Calculated properties

Measurements on unstrained Sc2O3 (Ia-3) find a volume of 11.92 Å³/atom (diffraction). r2SCAN meta-GGA gives orthorhombic Sc2O3 [Pbca, no. 61] (+1.2% (100) biaxial strain) an average volume per atom of 11.6 Å^3/atom.